DFT results

Formula, Symmetry, System, Functional, Calculated energy gap [eV], experiment
Ag3 Nb1 Pd1 Pt1, "P1, triclinic", -, HSE, 0.00, -
C₂₀H₁₆Br₂, "P1̄, triclinic", at a pressure of 1.5 GPa, HSE06+D3, 4.07, -
Co4NiVS8, R3m, +3% biaxial strain in the (0001) plane, GGA-PBEsol, 0.00, -
C₂H₁₂F₆N₆Ti, "C2/m, monoclinic", at a pressure of 8 GPa, LDA+U, 2.82, -
Fe2 Pd7, "Fmmm, orthorhombic", spin-restricted, GGA-PBEsol, 0.00, -
As1 Ba5 Bi1 O2, "Cm, monoclinic", -, PBE0, 2.32, -
Co2RhNi2Al5, Amm2, "+1% biaxial strain in the (010) plane, other dimensions held", r²SCAN, 0.00, -
Co1 Fe4 Ni3, "P4/mmm, tetragonal", -, HSE, 0.00, -
Sb1 Se1 U1, "P4/nmm, tetragonal", -, TASK, 0.00, -
AlB6As7, R3, -, HSE, 1.83, -
C3 S2 Ti6, "C2/m, monoclinic", +2% isotropic strain within the (100) plane, MS-PBEl, 0.00, -
Br4 C4 S3, "P1̄, triclinic", -1.5% isotropic strain within the (010) plane, r2SCAN+D3(BJ)-ATM, 1.51, -
Co4 Pd3, "C2/m, monoclinic", FM spin arrangement, r²SCAN, 0.00, -
Cd2 Hg1 S4 Zn1, "Pm, monoclinic", -1.5% isotropic strain within the (001) plane, HSE06@PBE, 1.72, -
S4 Se2 Sn2 Zr1, "C2/m, monoclinic", -, HSE06+D3, 1.16, -
As2 Cd1 Na4, "R3̄m, rhombohedral", +2.4% isotropic strain within the (0001) plane, evGW0@r2SCAN, 1.37, -
WAlO4, C2/m, "+2.4% biaxial strain in the (001) plane, other dimensions held", r2SCAN0, 3.20, -
Ni1 Si4 Ti1 W2, "Pm, monoclinic", uniaxially strained by +2.4% along [010], HSE, 0.00, -
MgCd3Hf4N8, C2, -, GGA-PBEsol, 1.67, -
wolframite-type NiMoO4, P2/c, spins parallel, r²SCAN, 1.03, "NiMoO4 (P2/c): band gap = 1.7 eV (polycrystal, 295 K, optical reflectance edge)"
Au1 K1 P1 Se3, "C2/m, monoclinic", uniaxially strained by -1.2% along [100], HSE, 2.07, "unstrained Au1 K1 P1 Se3 (C2/m): band gap = 1.93 eV (powder, 295 K, diffuse reflectance absorption edge)"
Ba3RuO5, Immm, -, PBEsol+DMFT, 0.00, -
Li1 Se1, "P6₃/mmc, hexagonal", -, MS1, 0.71, -
C2 Si1 Zr1, "Pmc2₁, orthorhombic", -, HSE, 0.60, -
Al4 Ni1 Pt2 Rh1, "Imm2, orthorhombic", uniaxially strained by -1.6% along [010], HSEsol, 0.00, -
STO, "I4/m, tetragonal", -, HSE, 4.52, "SrTiO3 (cubic perovskite, Pm-3m): band gap = 3.2 eV"
Al4 As1 B2 N5, "P3m1, trigonal", -, M06-SX, 0.00, -
chalcopyrite zinc germanium arsenide, -, at a pressure of 0.5 GPa, r²SCAN, 0.63, ZnGeAs2 (I-42d) at ambient pressure: band gap = 1.15 eV
AgScSe2, P3m1, on the lattice of AgAlSe2, HSE, 1.51, -
copper fluorosilicate, "P1̄, triclinic", -, HSE, 4.76, -
Ca1 Co1 P2 Rh4, "Immm, orthorhombic", constrained to the SrCoRh₄P₂ lattice, HSE, 0.00, -
Ca1 O8 Se2 Tl2, "R3̄m, rhombohedral", constrained to the SrTl₂Se₂O₈ lattice, HSE, 5.47, -